First-principles data

| Crystal | Symmetry | Theory | Result | expt. |
|---|---|---|---|---|
| O7P2Si | No. 205 | r²SCAN, harmonic | top Γ-point phonon frequency ν_max with the long-range dipole-dipole (LO-TO) correction 1362 cm^-1 | - |
| CdGeLi2S4 | No. 31 | hybrid DFT (HSE06) | mean atomic volume 21.4 Å3/atom | volume 21.10 Å³/atom (296 K, diffraction) |
| B2HfO5 | No. 14 | BLYP | polycrystalline shear modulus G 128 GPa; polycrystalline elastic modulus E 318 GPa; Poisson's ratio (polycrystalline average) 0.246; C11 371 GPa; C12 124 GPa; C13 91.2 GPa | - |
| Ba3V4O13 | C2/c | HSEsol | calculated direct gap Eg^dir 4.77 eV | - |